{"formula": "TiPt2Se3Te3", "sg": "P3m1", "xc": "r2SCAN+rVV10", "volume [Å³ per atom]": 24.2}
{"formula": "Pt4AuCu5", "sg": "P4/mmm", "xc": "PET-OMat-S (machine-learned potential)", "volume [Å³ per atom]": 14.0}
{"formula": "B3 BeTe", "xc": "DFT-r2SCAN", "volume [Å³ per atom]": 22.6}
{"formula": "C6H16B2Cl4N2", "sg": "P-1", "xc": "HSE06+D3", "volume [Å³ per atom]": 10.0}
{"formula": "Cu2GeTe3", "sg": "Fdd2", "xc": "DFT-r2SCAN", "volume [Å³ per atom]": 26.8}
{"formula": "Ba2PtCuSb2", "sg": "P-6m2", "xc": "OFR2", "volume [Å³ per atom]": 28.7}
{"formula": "SnCdSe2", "sg": "P4/mmm", "xc": "DFT-PBEsol", "volume [Å³ per atom]": 24.2}
{"formula": "hcp Cd", "xc": "PET-OMAD-S (machine-learned potential)", "volume [Å³ per atom]": 21.0, "lab value": "volume 21.59 Å³/atom (diffraction)"}